Relaxed structures from a DFT study of Co on Pb's site in PbS (Fm-3m)

They can include metastable forms and reference structures, such as a clean host or a free molecule. Learned potentials proposed many of the starting structures, and made any amorphous part.

A periodic cell (CoPb63S64, charge -1, atomic moments summing to 2 μB), relaxed in r2SCAN+rVV10:
128
Lattice="-11.8838 0 11.8838 0 11.8838 11.8838 -11.8838 11.8838 0" pbc="T T T"
S -11.878 11.893 2.898
Pb -5.892 2.97 3.013
S -2.926 2.981 3.014
Pb -8.872 5.949 3.015
S -5.902 5.95 3.016
S -8.871 8.927 3.016
Pb -11.83 8.979 2.984
Pb -14.779 11.894 2.978
Pb -11.829 14.806 2.982
Pb -8.875 2.969 5.997
S -5.902 2.983 5.985
Pb -11.842 5.941 6.003
Pb -5.891 5.949 5.996
S -8.873 5.95 5.986
S -2.929 5.953 5.986
Pb -14.808 8.925 5.987
S -11.845 8.928 5.98
Pb -8.87 8.932 5.989
S -5.902 8.921 5.986
Pb -17.792 11.893 5.983
S -14.827 11.893 5.971
Pb -11.841 11.894 5.983
S -8.892 11.893 5.959
Pb -14.808 14.862 5.987
S -11.844 14.862 5.98
Pb -8.868 14.854 5.989
Pb -11.842 17.847 6.003
Pb -11.838 8.912 8.94
S -17.805 11.893 8.948
S -11.853 11.892 8.888
S -5.917 11.893 8.941
Pb -11.838 14.876 8.939
S -8.876 2.982 8.961
Pb -14.8 5.937 8.971
Pb -8.876 5.948 8.97
S -11.846 5.954 8.959
S -5.904 5.953 8.961
Pb -17.785 8.926 8.964
S -14.813 8.922 8.957
S -8.872 8.924 8.954
Pb -5.889 8.929 8.972
S -2.928 8.933 8.961
Pb -20.792 11.894 8.992
Pb -14.813 11.893 8.956
Pb -8.876 11.893 8.952
Pb -17.786 14.86 8.964
S -14.814 14.866 8.957
S -8.872 14.864 8.954
Pb -5.888 14.857 8.972
S -11.846 17.832 8.959
Pb -8.875 17.838 8.97
Pb -14.801 17.85 8.97
Pb -11.829 2.878 9.07
Pb -14.7 2.879 11.944
Pb -17.768 5.941 11.931
S -14.813 5.955 11.928
Pb -11.826 5.976 11.945
S -8.89 5.952 11.928
S -11.852 8.837 11.92
S -17.789 8.928 11.929
Pb -14.832 8.911 11.933
Pb -8.846 8.92 11.929
S -5.891 8.922 11.928
Pb -20.785 8.979 11.941
S -20.874 11.894 11.895
Pb -17.791 11.894 11.93
S -14.888 11.892 11.918
Pb -11.844 11.898 11.928
S -8.981 11.894 11.894
Pb -5.875 11.893 11.938
S -3.046 11.894 11.918
Pb -20.787 14.806 11.942
S -17.789 14.861 11.929
Pb -14.832 14.877 11.933
Pb -8.847 14.867 11.929
S -5.891 14.867 11.928
S -11.852 14.95 11.92
Pb -17.768 17.846 11.931
S -14.813 17.831 11.927
Pb -11.827 17.816 11.943
S -8.89 17.837 11.929
Pb -14.701 20.909 11.944
S -11.805 2.416 11.963
S -11.804 21.371 11.964
Co -23.196 11.897 12.459
S -11.877 11.894 14.79
Pb -14.802 5.946 14.898
S -11.843 5.951 14.882
Pb -17.782 8.93 14.904
S -14.815 8.923 14.899
Pb -11.841 8.919 14.925
S -8.871 8.92 14.901
Pb -20.802 11.893 14.854
S -17.814 11.893 14.881
Pb -14.82 11.893 14.896
Pb -8.878 11.893 14.89
S -5.936 11.893 14.894
S -20.755 14.861 14.899
Pb -17.781 14.855 14.904
S -14.816 14.865 14.899
Pb -11.841 14.868 14.924
S -8.87 14.867 14.901
Pb -20.755 17.835 14.899
S -17.785 17.836 14.9
Pb -14.801 17.84 14.898
S -11.843 17.837 14.882
Pb -17.776 20.816 14.897
S -14.81 20.808 14.898
S -8.882 11.893 17.834
Pb -14.8 8.929 17.885
S -11.843 8.922 17.878
Pb -17.784 11.893 17.873
S -14.835 11.893 17.861
Pb -11.836 11.894 17.898
S -17.786 14.865 17.87
Pb -14.8 14.858 17.885
S -11.843 14.867 17.879
S -20.756 17.837 17.87
Pb -17.775 17.835 17.88
S -14.812 17.834 17.87
Pb -20.758 20.817 17.879
S -17.786 20.803 17.869
S -11.856 11.895 20.726
S -14.812 14.854 20.845
S -17.787 17.835 20.845
S -20.759 20.806 20.845
Pb -14.779 11.894 20.876
Pb -23.713 20.909 20.953

A periodic cell (CoPb26S27, charge -1, atomic moments summing to 2 μB), relaxed in r2SCAN+rVV10 with forces of up to 0.13 eV/Å left:
54
Lattice="8.9129 0 -8.9129 0 8.9129 -8.9129 8.9129 8.9129 0" pbc="T T T"
Pb 8.928 6.043 -14.928
Pb 11.864 8.921 -14.86
S 11.849 11.894 -14.868
S 14.836 14.861 -14.865
S 8.905 8.932 -14.731
Pb 5.969 5.965 -11.862
S 8.888 5.966 -11.87
Pb 11.88 5.962 -11.856
S 5.902 8.926 -11.896
Pb 8.891 8.939 -11.904
S 11.868 8.915 -11.9
Pb 14.852 8.917 -11.86
Pb 5.956 11.888 -11.877
S 8.89 11.898 -11.857
Pb 11.877 11.883 -11.858
S 14.836 11.893 -11.882
S 11.85 14.863 -11.887
Pb 8.936 2.952 -11.823
Pb 8.923 14.909 -11.837
S 8.921 2.352 -8.939
Pb 6.07 2.883 -8.902
Pb 11.852 2.956 -8.918
S 5.936 5.943 -8.917
Pb 2.962 5.991 -8.904
S 11.818 5.956 -8.915
Pb 8.905 6.099 -8.886
S 2.871 8.915 -8.867
Pb 5.88 8.936 -8.916
Pb 11.898 8.932 -8.89
S 14.713 8.925 -8.918
S 5.933 11.871 -8.924
Pb 8.92 11.875 -8.9
S 11.809 11.886 -8.916
Pb 6.062 14.97 -8.911
S 8.914 15.455 -8.938
S 8.785 8.949 -8.809
Pb 5.96 0.015 -5.956
Pb 8.921 2.899 -6.04
S 5.928 2.973 -5.958
S 8.892 5.971 -5.972
Pb 11.883 5.965 -5.958
S 8.9 11.892 -5.974
Pb 2.992 2.977 -5.94
S 2.945 5.944 -5.942
Pb 5.956 5.956 -5.94
S 5.905 8.918 -5.922
Pb 8.917 8.941 -5.893
S 11.865 8.923 -5.918
Pb 5.961 11.889 -5.947
S 2.943 2.977 -2.976
S 5.914 5.942 -2.973
Pb 2.913 0.014 -2.9
S 8.847 8.928 -2.897
Co 9.468 8.907 -0.576

A periodic cell (CoPb26S27, atomic moments summing to 2.7 μB), relaxed in r2SCAN+rVV10 with forces of up to 0.19 eV/Å left:
54
Lattice="8.9129 0 -8.9129 0 8.9129 -8.9129 8.9129 8.9129 0" pbc="T T T"
Pb 11.947 11.952 -17.793
Co 9.412 9.382 -17.329
S 8.907 8.937 -15.137
Pb 6 8.933 -14.88
S 11.833 11.884 -14.907
S 14.806 14.849 -14.922
Pb 11.967 8.944 -14.779
Pb 8.952 11.947 -14.796
Pb 14.892 11.899 -14.829
Pb 11.926 14.878 -14.822
S 8.853 5.923 -11.964
Pb 5.974 5.962 -11.857
Pb 11.912 5.97 -11.853
S 5.875 8.908 -11.949
Pb 8.903 8.906 -11.878
S 11.832 8.91 -11.92
Pb 5.973 11.887 -11.86
S 8.855 11.882 -11.926
Pb 11.917 11.901 -11.852
S 14.8 11.871 -11.94
S 11.817 14.853 -11.936
Pb 2.956 8.934 -11.834
Pb 14.943 8.926 -11.804
Pb 8.945 14.905 -11.808
S 8.774 8.757 -9.054
S 8.868 2.62 -8.963
S 5.865 5.924 -8.975
S 11.805 5.966 -8.959
S 5.903 11.88 -8.974
S 11.839 11.924 -8.959
S 8.858 14.775 -8.971
Pb 5.985 2.935 -8.876
Pb 8.921 5.945 -8.911
Pb 2.951 5.988 -8.88
S 2.691 8.945 -8.924
Pb 5.949 8.902 -8.929
Pb 11.948 8.937 -8.896
S 14.759 8.913 -8.942
Pb 8.946 11.96 -8.887
Pb 6.021 14.907 -8.888
S 5.9 2.969 -6
S 2.925 5.945 -5.987
Pb 0.039 5.986 -5.973
S 8.869 5.963 -6.019
S 5.907 8.909 -5.995
S 11.864 8.911 -5.961
S 8.869 11.925 -5.992
Pb 3.017 3.001 -5.903
Pb 5.976 5.971 -5.922
Pb 8.933 8.939 -5.886
S 8.888 8.91 -3.071
S 2.914 2.97 -3.015
S 5.885 5.936 -3.031
Pb 0.042 2.932 -2.936

A periodic cell (CoPb63S64, atomic moments summing to 2.7 μB), relaxed in r2SCAN+rVV10:
128
Lattice="-11.8838 0 11.8838 0 11.8838 11.8838 -11.8838 11.8838 0" pbc="T T T"
Pb -2.917 2.916 0.035
Pb -8.931 8.939 0.031
S -11.846 11.896 2.67
Pb -14.8 11.893 2.946
Pb -5.907 2.972 3.004
S -2.939 2.973 2.997
Pb -8.883 5.949 3
S -5.915 5.945 2.998
Pb -11.852 8.938 2.953
S -8.889 8.918 2.994
Pb -8.879 2.972 5.975
S -5.913 2.975 5.97
S -8.884 5.945 5.968
Pb -5.907 5.946 5.977
S -2.942 5.946 5.969
Pb -11.855 5.951 5.973
Pb -14.82 8.917 5.96
S -11.857 8.922 5.964
Pb -8.887 8.915 5.972
S -5.915 8.917 5.968
Pb -2.937 8.917 5.979
Pb -17.792 11.888 5.975
S -14.83 11.888 5.965
Pb -11.855 11.888 6.021
S -8.898 11.888 5.959
Pb -14.829 14.858 5.973
S -11.853 14.851 5.971
S -11.858 11.882 8.823
S -8.886 2.972 8.943
Pb -14.823 5.936 8.943
S -11.857 5.938 8.935
Pb -8.886 5.946 8.94
S -5.915 5.946 8.941
Pb -17.807 8.918 8.947
S -14.833 8.917 8.933
Pb -11.855 8.896 8.922
S -8.887 8.916 8.936
Pb -5.903 8.918 8.945
S -2.942 8.918 8.94
S -17.802 11.888 8.936
Pb -14.843 11.884 8.923
Pb -8.868 11.888 8.947
S -5.917 11.885 8.937
Pb -17.794 14.858 8.937
S -14.826 14.854 8.941
Pb -11.851 14.874 8.946
S -8.884 14.86 8.943
Pb -14.825 17.837 8.942
S -11.855 17.83 8.93
Pb -11.848 2.916 8.965
Pb -20.822 11.893 8.967
S -11.839 2.672 11.928
S -14.832 5.939 11.91
S -8.896 5.939 11.91
Pb -17.794 5.952 11.911
Pb -11.85 5.997 11.917
S -11.859 8.822 11.907
S -17.802 8.921 11.91
Pb -14.844 8.897 11.912
Pb -8.867 8.918 11.913
S -5.916 8.92 11.911
S -21.107 11.897 11.921
Pb -17.745 11.888 11.911
S -14.944 11.883 11.908
Pb -11.823 11.909 11.941
S -8.96 11.881 11.898
Pb -5.844 11.889 11.92
S -2.95 11.883 11.909
S -11.857 14.79 11.909
Pb -20.743 14.882 11.918
S -17.796 14.85 11.913
Pb -14.82 14.874 11.915
Pb -8.879 14.861 11.918
S -5.905 14.85 11.913
S -14.838 17.831 11.912
S -8.898 17.835 11.913
Pb -17.778 17.852 11.911
Pb -11.854 17.891 11.912
Pb -14.779 20.846 11.912
S -11.856 20.802 11.911
Co -23.326 12.322 12.334
S -11.867 11.881 14.802
Pb -14.826 5.946 14.882
S -11.857 5.938 14.871
Pb -17.795 8.915 14.879
S -14.83 8.916 14.88
Pb -11.853 8.919 14.898
S -8.884 8.919 14.882
Pb -20.743 11.892 14.908
S -17.807 11.888 14.869
Pb -14.819 11.888 14.897
Pb -8.876 11.89 14.89
S -5.915 11.886 14.867
Pb -23.732 14.883 14.91
S -20.769 14.859 14.882
Pb -17.782 14.864 14.895
S -14.824 14.86 14.882
Pb -11.849 14.86 14.886
S -8.883 14.862 14.884
Pb -20.763 17.843 14.888
S -17.797 17.831 14.883
Pb -14.817 17.835 14.886
S -11.854 17.835 14.87
Pb -17.791 20.807 14.884
S -14.829 20.802 14.867
S -14.83 11.885 17.849
S -11.856 8.92 17.851
Pb -17.774 11.889 17.876
Pb -11.846 11.889 17.918
S -8.9 11.886 17.851
Pb -20.755 14.865 17.869
S -17.794 14.859 17.856
Pb -14.819 14.857 17.862
S -11.853 14.851 17.862
S -20.767 17.831 17.854
Pb -17.787 17.833 17.863
S -14.825 17.827 17.852
Pb -23.739 17.852 17.873
Pb -20.767 20.807 17.859
S -17.8 20.802 17.851
S -11.859 11.883 20.806
Pb -17.787 14.857 20.832
S -14.824 14.851 20.826
Pb -20.764 17.836 20.833
S -17.799 17.827 20.825
S -20.783 20.802 20.821
Pb -14.777 11.888 20.872
Pb -23.738 20.846 20.87

A periodic cell (CoPb26S27, atomic moments summing to 2.7 μB), relaxed in r2SCAN+rVV10 with forces of up to 0.11 eV/Å left:
54
Lattice="8.9129 0 -8.9129 0 8.9129 -8.9129 8.9129 8.9129 0" pbc="T T T"
Co 17.386 17.38 -17.379
S 8.932 8.918 -15.178
S 11.899 11.911 -14.915
S 14.871 14.878 -14.911
S 8.937 11.915 -11.953
Pb 5.972 5.952 -11.908
S 8.935 5.969 -11.946
S 5.966 8.935 -11.922
S 11.908 8.947 -11.931
Pb 8.952 8.953 -11.913
Pb 11.928 11.902 -11.918
S 14.881 11.905 -11.932
S 11.902 14.895 -11.937
S 9.053 9.066 -9.065
S 8.945 3.082 -8.965
S 5.958 5.952 -8.97
S 11.917 5.976 -8.968
S 3.051 8.932 -8.952
S 15.19 8.915 -8.953
Pb 11.902 8.953 -8.952
S 5.982 11.903 -8.97
Pb 8.979 11.894 -8.965
S 11.923 11.916 -8.97
S 8.935 15.224 -8.965
Pb 6.041 2.975 -8.943
Pb 8.951 5.9 -8.94
Pb 2.993 5.995 -8.948
Pb 5.914 8.931 -8.949
Pb 5.967 14.828 -8.943
Pb 3.02 2.991 -5.977
S 5.973 2.993 -6.002
Pb 8.951 2.985 -6.029
S 2.995 5.97 -6.005
Pb 5.987 5.961 -5.979
S 8.935 5.959 -5.991
Pb 11.914 5.959 -5.969
Pb 3.011 8.931 -6.011
S 5.956 8.935 -5.973
S 11.902 8.937 -5.996
Pb 5.977 11.89 -5.972
S 8.941 11.908 -6.012
Pb 8.947 14.828 -5.954
Pb 5.94 0.011 -5.945
Pb 8.948 8.93 -5.932
S 8.932 8.929 -3.073
Pb 2.959 0.024 -2.961
Pb 0.049 2.955 -2.959
S 2.995 3 -3.03
Pb 5.991 2.991 -3.006
Pb 3.019 5.968 -3.01
S 5.969 5.967 -3.028
Pb 8.955 6.005 -2.988
Pb 6.016 8.927 -3.01
Pb 2.975 2.951 -0.04

A periodic cell (CoPb63S64, atomic moments summing to 2.7 μB), relaxed in r2SCAN+rVV10:
128
Lattice="-11.8838 0 11.8838 0 11.8838 11.8838 -11.8838 11.8838 0" pbc="T T T"
S -11.887 11.879 2.636
Pb -5.931 2.977 2.965
S -2.955 2.976 2.96
Pb -8.895 5.945 2.961
S -5.928 5.946 2.964
Pb -11.881 8.889 2.992
S -8.903 8.916 2.962
Pb -14.84 11.886 2.964
Pb -8.902 2.972 5.94
S -5.93 2.974 5.936
Pb -2.958 2.976 5.936
S -8.899 5.946 5.933
Pb -5.932 5.942 5.939
S -2.957 5.947 5.935
Pb -14.849 8.909 5.942
S -11.874 8.922 5.938
Pb -8.899 8.92 5.934
S -5.931 8.918 5.938
S -14.836 11.887 5.927
S -8.904 11.888 5.925
S -11.872 14.857 5.934
Pb -5.945 0.006 5.952
Pb -11.869 5.923 5.96
Pb -11.88 11.884 5.969
S -11.862 11.889 8.793
Pb -8.944 0.003 8.949
S -8.9 2.975 8.906
Pb -5.934 2.972 8.908
Pb -14.838 5.937 8.911
S -11.867 5.943 8.894
Pb -8.9 5.941 8.907
S -5.926 5.946 8.907
Pb -17.816 8.916 8.911
S -14.843 8.917 8.908
Pb -11.869 8.904 8.909
S -8.901 8.916 8.906
Pb -5.928 8.921 8.905
S -2.957 8.917 8.909
S -17.812 11.888 8.907
Pb -14.854 11.889 8.898
Pb -8.876 11.889 8.88
S -5.919 11.887 8.91
S -14.841 14.86 8.903
Pb -11.865 14.875 8.886
S -8.895 14.862 8.901
Pb -14.837 17.83 8.902
S -11.868 17.835 8.899
Pb -11.872 2.926 8.96
Pb -8.953 2.927 11.878
Pb -14.781 2.955 11.888
S -11.875 3.034 11.883
Pb -17.817 5.941 11.876
S -14.832 5.936 11.877
Pb -11.87 5.897 11.878
S -8.888 5.944 11.874
Pb -5.952 5.925 11.876
S -17.832 8.926 11.879
Pb -14.849 8.916 11.877
Pb -8.903 8.904 11.875
S -5.937 8.922 11.88
Pb -20.799 8.966 11.875
S -11.88 9.002 11.879
S -20.81 11.879 11.874
Pb -17.891 11.887 11.872
S -14.784 11.896 11.874
Pb -11.893 11.876 11.895
S -8.784 11.89 11.865
Pb -5.967 11.885 11.884
S -2.592 11.887 11.888
S -17.823 14.858 11.877
Pb -14.861 14.853 11.876
Pb -8.88 14.877 11.872
S -5.928 14.857 11.878
S -11.876 14.953 11.881
S -14.831 17.846 11.878
Pb -11.874 17.787 11.879
S -8.892 17.834 11.874
Pb -14.863 20.781 11.887
S -11.885 21.066 11.887
Co -12.255 23.293 12.292
Pb -11.88 2.957 14.792
Pb -14.842 5.946 14.848
S -11.871 5.934 14.839
Pb -17.818 8.92 14.848
S -14.84 8.919 14.846
S -8.902 8.917 14.849
Pb -20.818 11.877 14.786
S -17.826 11.887 14.841
S -11.873 11.892 14.778
S -5.927 11.887 14.842
Pb -17.82 14.85 14.848
S -20.788 14.857 14.842
S -14.842 14.857 14.847
S -8.898 14.86 14.847
Pb -20.786 17.823 14.847
S -17.813 17.829 14.848
S -11.872 17.839 14.838
S -14.844 20.797 14.848
Pb -11.871 8.917 14.854
Pb -14.845 11.888 14.85
Pb -8.896 11.889 14.858
Pb -11.87 14.849 14.866
Pb -14.85 17.82 14.857
Pb -17.821 20.793 14.856
Pb -14.842 8.92 17.823
S -11.873 8.924 17.832
Pb -17.814 11.89 17.821
S -14.836 11.887 17.83
S -8.899 11.887 17.815
Pb -14.841 14.849 17.828
Pb -20.786 14.851 17.812
S -17.812 14.856 17.819
S -11.87 14.86 17.829
Pb -23.752 17.824 17.825
S -20.783 17.831 17.816
Pb -17.816 17.82 17.824
S -14.841 17.829 17.82
Pb -20.787 20.8 17.822
S -17.815 20.8 17.822
Pb -11.867 11.886 17.887
Pb -11.868 8.966 20.805
Pb -14.774 11.878 20.825
S -11.865 11.88 20.783
Pb -17.805 14.85 20.793
S -14.836 14.857 20.793
Pb -20.785 17.829 20.792
S -17.809 17.83 20.791
S -20.788 20.804 20.793

A periodic cell (CoPb26S27, charge +1, net moment 4 μB), relaxed in HSE06:
54
Lattice="8.9129 0 -8.9129 0 8.9129 -8.9129 8.9129 8.9129 0" pbc="T T T"
Pb 11.896 11.872 -17.784
Pb 14.964 14.957 -17.781
S 8.915 8.906 -15.038
Pb 8.963 11.873 -14.851
S 11.851 11.857 -14.893
S 14.81 14.88 -14.921
Pb 5.994 8.921 -14.843
Pb 14.909 11.905 -14.818
Pb 11.923 14.828 -14.824
S 8.864 5.963 -11.96
S 8.867 11.854 -11.96
S 5.897 8.903 -11.934
Pb 8.939 8.922 -11.905
S 11.867 8.91 -11.941
S 14.804 11.854 -11.939
S 11.824 14.882 -11.933
Pb 5.998 5.936 -11.838
Pb 2.992 8.922 -11.84
Pb 6 11.905 -11.834
Pb 11.931 11.905 -11.838
Pb 8.967 14.957 -11.784
S 8.852 2.289 -8.98
S 5.87 5.959 -8.969
S 11.784 5.968 -8.952
S 8.8 8.914 -9.033
S 5.87 11.851 -8.964
S 8.858 15.534 -8.975
Pb 6.052 2.877 -8.866
Pb 2.986 5.953 -8.874
Pb 8.952 6.071 -8.882
S 2.794 8.907 -8.916
Pb 5.927 8.922 -8.898
Pb 11.925 8.916 -8.878
S 14.684 8.907 -8.91
Pb 8.959 11.763 -8.875
S 11.787 11.852 -8.948
Co 0.433 8.912 -8.486
S 5.902 2.945 -6.005
S 2.931 5.964 -5.986
S 8.878 5.968 -6.048
S 5.888 8.909 -5.965
S 11.87 8.906 -5.961
S 8.883 11.851 -6.045
Pb 3.013 3.001 -5.907
Pb 5.994 5.926 -5.907
Pb 0.047 5.953 -5.935
Pb 3.047 8.92 -5.873
Pb 8.956 8.917 -5.908
S 8.923 8.909 -3.148
S 2.915 2.947 -3.016
S 5.888 5.96 -3.03
Pb 0.057 2.878 -2.869
Pb 3.015 5.926 -2.928
Pb 6.034 8.924 -2.89

A periodic cell (CoPb26S27, net moment 3 μB), relaxed in HSE06 with forces of up to 0.12 eV/Å left:
54
Lattice="8.9129 0 -8.9129 0 8.9129 -8.9129 8.9129 8.9129 0" pbc="T T T"
Pb 11.906 11.865 -17.767
Pb 14.973 14.973 -17.774
S 8.925 8.909 -15.044
Pb 5.988 8.919 -14.856
S 11.84 11.872 -14.901
S 14.819 14.855 -14.935
Pb 8.979 11.867 -14.842
Pb 11.946 14.867 -14.804
S 8.853 5.936 -11.962
S 8.854 11.857 -11.968
S 14.788 11.854 -11.953
S 5.883 8.902 -11.942
Pb 8.939 8.922 -11.929
S 11.853 8.905 -11.916
S 11.809 14.855 -11.924
Pb 6.007 5.942 -11.831
Pb 11.934 5.953 -11.826
Pb 2.977 8.919 -11.847
Pb 6.007 11.896 -11.831
Pb 11.934 11.89 -11.827
Pb 8.973 14.976 -11.775
S 8.851 2.3 -8.98
S 5.869 5.939 -8.98
S 11.77 5.953 -8.956
S 8.785 8.928 -9.045
S 5.863 11.854 -8.979
S 11.772 11.861 -8.955
S 8.85 15.525 -8.98
Pb 6.06 2.868 -8.863
Pb 3.001 5.975 -8.854
Pb 8.962 6.072 -8.873
S 2.79 8.909 -8.908
Pb 5.904 8.921 -8.896
Pb 11.947 8.92 -8.866
S 14.693 8.906 -8.941
Pb 8.968 11.794 -8.867
Co 0.427 8.913 -8.495
S 8.876 5.953 -6.062
S 8.877 11.861 -6.061
S 5.905 2.951 -6.022
S 2.925 5.94 -5.99
S 5.915 8.904 -5.978
S 11.875 8.906 -5.954
Pb 3.031 2.975 -5.893
Pb 0.067 5.974 -5.92
Pb 6.009 5.952 -5.901
Pb 3.061 8.92 -5.864
Pb 8.967 8.92 -5.885
Pb 6.007 11.89 -5.902
S 8.891 8.906 -3.142
S 2.897 2.951 -3.012
S 5.877 5.947 -3.038
Pb 0.058 2.866 -2.863
Pb 6.017 8.922 -2.914

A periodic cell (CoPb26S27, charge -1, net moment 2 μB), relaxed in HSE06:
54
Lattice="8.9129 0 -8.9129 0 8.9129 -8.9129 8.9129 8.9129 0" pbc="T T T"
Pb 11.862 11.863 -17.8
Pb 14.914 14.92 -17.803
Pb 8.944 5.999 -14.862
Pb 6.007 8.917 -14.876
Pb 11.857 8.904 -14.864
Pb 8.947 11.845 -14.85
S 11.833 11.877 -14.897
Pb 11.92 14.851 -14.85
S 14.816 14.857 -14.873
S 8.896 8.926 -14.73
Pb 5.996 5.942 -11.858
S 8.896 5.919 -11.916
Pb 11.911 5.939 -11.851
S 5.939 8.906 -11.9
Pb 8.916 8.914 -11.906
S 11.901 8.884 -11.939
S 8.884 11.883 -11.908
Pb 11.925 11.861 -11.854
S 14.827 11.881 -11.908
S 11.886 14.809 -11.949
Pb 11.893 17.791 -11.862
Pb 8.956 2.955 -11.782
Pb 14.886 8.908 -11.822
Pb 5.989 11.88 -11.829
Pb 8.973 14.86 -11.845
Co 9.62 17.149 -9.651
S 11.861 5.901 -8.958
S 11.829 11.865 -8.953
Pb 6.021 2.949 -8.87
S 8.87 3.135 -8.929
Pb 2.986 5.948 -8.907
S 5.914 5.936 -8.934
Pb 8.936 5.922 -8.888
S 2.83 8.885 -8.936
Pb 5.959 8.928 -8.902
Pb 11.914 8.911 -8.893
S 14.718 8.919 -8.922
S 5.883 11.901 -8.94
Pb 8.936 11.877 -8.861
S 8.888 15.04 -8.939
S 8.785 9.046 -8.803
S 5.898 2.978 -5.97
S 2.932 5.928 -5.99
S 8.877 5.947 -5.968
S 11.862 8.9 -5.974
S 8.869 11.913 -5.963
Pb 3 2.957 -5.912
Pb 5.99 5.965 -5.923
S 5.901 8.917 -5.94
Pb 8.933 8.922 -5.948
Pb 5.988 11.878 -5.913
S 2.94 2.941 -3.01
S 5.926 5.935 -2.986
S 8.9 8.906 -2.85

A periodic cell (CoPb26S27, charge -3), relaxed in HSE06:
54
Lattice="8.9129 0 -8.9129 0 8.9129 -8.9129 8.9129 8.9129 0" pbc="T T T"
Pb 11.816 8.904 -14.901
S 11.848 11.87 -14.922
Pb 8.909 5.989 -14.839
Pb 14.853 11.891 -14.841
S 14.859 14.836 -14.827
S 8.894 8.96 -14.675
S 11.999 8.903 -12.006
S 12.009 14.809 -11.989
Pb 5.987 5.915 -11.886
S 8.985 5.927 -11.89
Pb 8.903 8.931 -11.89
S 6.029 8.95 -11.887
Pb 11.905 11.861 -11.899
S 14.934 11.902 -11.862
Pb 8.963 14.88 -11.864
Pb 11.856 17.767 -11.853
Pb 8.961 2.948 -11.782
Pb 14.892 8.903 -11.816
Pb 5.966 11.894 -11.849
S 8.978 11.892 -11.809
Co 9.701 16.784 -9.742
Pb 11.786 2.941 -8.95
S 11.891 5.899 -8.963
S 2.729 8.897 -9.012
S 11.827 11.863 -8.972
Pb 11.831 14.878 -9.001
Pb 5.967 2.966 -8.889
Pb 8.878 5.943 -8.901
S 5.939 5.953 -8.88
Pb 14.825 5.992 -8.914
Pb 5.925 8.94 -8.899
Pb 11.889 8.929 -8.908
S 14.668 8.938 -8.897
S 5.867 11.905 -8.884
Pb 8.903 11.934 -8.887
S 8.836 3.155 -8.824
S 8.84 14.948 -8.846
S 8.732 9.055 -8.744
Pb 5.976 0.016 -5.97
Pb 8.905 2.968 -5.958
S 2.973 5.943 -5.997
Pb 11.864 5.919 -6.003
Pb 5.94 5.956 -5.96
S 11.882 8.911 -6.032
Pb 11.868 11.895 -5.958
S 5.913 2.954 -5.921
S 8.915 5.978 -5.945
S 5.919 8.898 -5.924
Pb 8.906 8.944 -5.933
S 8.87 11.925 -5.848
S 3.046 2.961 -3.04
Pb 2.994 5.93 -3.007
S 6.009 5.975 -2.943
S 9.008 8.925 -2.765

A periodic cell (CoPb26S27, charge -3, net moment 2 μB), relaxed in HSE06 with forces of up to 0.11 eV/Å left:
54
Lattice="8.9129 0 -8.9129 0 8.9129 -8.9129 8.9129 8.9129 0" pbc="T T T"
Pb 8.907 5.984 -14.887
Pb 11.833 8.911 -14.867
S 11.867 11.866 -14.888
S 14.855 14.846 -14.836
S 8.904 8.93 -14.723
S 8.963 5.939 -11.859
S 5.973 8.948 -11.888
Pb 8.902 8.917 -11.906
S 11.934 8.906 -11.939
Pb 5.961 11.893 -11.863
S 8.941 11.885 -11.851
Pb 11.895 11.866 -11.891
S 14.887 11.901 -11.881
Pb 8.93 14.846 -11.881
S 11.947 14.837 -11.923
Pb 14.868 14.826 -11.896
Pb 11.876 17.794 -11.876
Pb 8.942 2.956 -11.798
Pb 14.869 8.904 -11.836
Co 9.642 17.094 -9.632
Pb 11.852 14.848 -8.959
Pb 5.985 2.946 -8.898
Pb 11.81 2.962 -8.93
S 8.879 3.116 -8.873
S 5.923 5.944 -8.884
Pb 8.895 5.904 -8.922
S 11.868 5.913 -8.938
Pb 14.863 5.983 -8.93
S 2.831 8.894 -8.939
Pb 5.955 8.921 -8.918
Pb 11.906 8.922 -8.899
S 14.726 8.912 -8.909
S 5.908 11.889 -8.906
Pb 8.906 11.88 -8.901
S 11.859 11.859 -8.946
S 8.884 15.027 -8.886
S 8.791 9.029 -8.791
Pb 5.992 0.01 -5.988
Pb 8.907 2.946 -5.973
S 2.973 5.938 -5.975
Pb 5.929 5.944 -5.953
Pb 11.861 5.923 -5.983
Pb 8.921 8.923 -5.957
S 11.887 8.903 -5.977
Pb 11.872 11.895 -5.951
S 5.923 2.956 -5.938
S 8.911 5.958 -5.915
S 5.923 8.897 -5.928
Pb 5.948 11.889 -5.939
S 8.888 11.908 -5.899
S 3.003 2.955 -3.006
Pb 2.965 5.933 -2.992
S 5.995 5.979 -2.946
S 8.934 8.91 -2.821

A periodic cell (CoPb26S27, charge +1, net moment 4 μB), relaxed in DD-RSH-CAM:
54
Lattice="8.9129 0 -8.9129 0 8.9129 -8.9129 8.9129 8.9129 0" pbc="T T T"
Pb 11.901 11.867 -17.788
Pb 14.955 14.931 -17.784
S 8.9 8.906 -15.022
S 11.845 11.864 -14.899
S 14.818 14.881 -14.916
Pb 5.987 8.922 -14.846
Pb 8.959 11.868 -14.847
Pb 11.926 14.839 -14.821
S 8.867 5.969 -11.947
S 5.901 8.903 -11.93
Pb 8.936 8.923 -11.903
S 11.868 8.91 -11.943
S 8.87 11.858 -11.949
S 14.808 11.856 -11.937
S 11.829 14.882 -11.926
Pb 5.999 5.934 -11.835
Pb 2.989 8.923 -11.847
Pb 6.001 11.899 -11.834
Pb 11.926 11.894 -11.845
Pb 8.964 14.932 -11.791
S 8.851 2.379 -8.981
S 5.885 5.968 -8.965
S 11.785 5.97 -8.953
S 8.816 8.912 -9.017
S 5.882 11.855 -8.962
S 8.86 15.436 -8.973
Pb 6.045 2.897 -8.87
Pb 2.989 5.955 -8.879
Pb 8.948 6.04 -8.887
S 2.81 8.906 -8.931
Pb 5.93 8.922 -8.9
Pb 11.949 8.916 -8.877
S 14.734 8.908 -8.913
Pb 8.953 11.79 -8.881
S 11.785 11.851 -8.95
Co 0.376 8.908 -8.544
S 5.911 2.952 -5.999
S 2.927 5.964 -5.99
S 8.877 5.97 -6.046
S 5.887 8.909 -5.963
S 11.854 8.906 -5.977
S 8.882 11.851 -6.046
Pb 3.019 2.984 -5.903
Pb 5.986 5.93 -5.912
Pb 0.043 5.956 -5.933
Pb 3.039 8.919 -5.882
Pb 8.957 8.917 -5.885
Pb 5.988 11.893 -5.91
S 8.92 8.909 -3.099
S 2.919 2.954 -3.007
S 5.893 5.967 -3.027
Pb 0.052 2.897 -2.875
Pb 3.011 5.93 -2.935
Pb 6.026 8.925 -2.898
